We ran DFT (PBEsol) on Li₂AgF₃ (lithium silver fluoride) (space group P-3m1) and found that its formation energy is -2.26 eV per atom.

We ran DFT (PBE) on Zr2VRe3 (space group P63/mmc) and found that its formation energy is -0.39 eV per atom.

We ran DFT-LDA on NbSi₇C₈ (space group P3m1) and found that its formation energy is -0.15 eV per atom.

When GaSe (P-6m2) is measured, the formation enthalpy is -159 kJ/mol, or -0.824 eV/atom (298 K). When gallium selenide (space group P-6m2) is calculated with r2SCAN+D3(BJ), the formation energy is -0.68 eV per atom.

We ran DFT (PBE) on ordered Hf₀.₅Zr₀.₅O₂ (space group I4₁/a) and found that its formation energy is -3.49 eV per atom.

In the lab, CdS (greenockite, P63mc) shows a formation enthalpy of -149.6 kJ/mol (298.15 K). When rock-salt CdS (space group Fm-3m) is calculated with SevenNet-0 (machine-learned potential) (remark: doubtful: it includes the strain energy of another functional's geometry), the formation energy is -0.50 eV per atom.

As measured, Li2SO3 (phase not stated) has a formation enthalpy of -1169 kJ/mol. We ran DFT-LDA on Li₂SO₃ (space group Cc) (remark: doubtful) and found that its formation energy is -2.09 eV per atom.

When Sr₂BiTaO₆ (strontium bismuth tantalum oxide) (space group Pmm2) is calculated with DFT-LDA (remark: doubtful: it includes the strain energy of another functional's geometry), the formation energy is -2.71 eV per atom.

We ran DFT-LDA on ordered TiSi₀.₇₅Ge₀.₂₅ (space group P2/m) (remark: doubtful: it includes the strain energy of another functional's geometry) and found that its formation energy is -0.58 eV per atom.

When PdCo₂Si₆ (palladium cobalt silicide) (space group P-3m1) is calculated with DFT-LDA, the formation energy is -0.51 eV per atom.

We ran DFT (PBEsol) on spinel MgGa2O4 (space group Fd-3m) and found that its formation energy is -2.25 eV per atom.

When GeBi2Se2Te2 (space group Imm2) is calculated with SCAN (remark: doubtful: it includes the strain energy of another functional's geometry), the formation energy is -0.08 eV per atom.

When CsPbI₂Br perovskite (space group P4/mmm) is calculated with r2SCAN+D3(BJ), the formation energy is -1.47 eV per atom.

When K2LiMnF6 (space group Fm-3m) is calculated with DFT (PBEsol), the formation energy is -2.75 eV per atom.

We ran optB88-vdW on BiSbSeTe₂ (space group R3m) and found that its formation energy is -0.24 eV per atom.

We ran SCAN on W₂Mo₂S₅Se₃ (space group P3m1) (remark: doubtful: it includes the strain energy of another functional's geometry) and found that its formation energy is -0.78 eV per atom.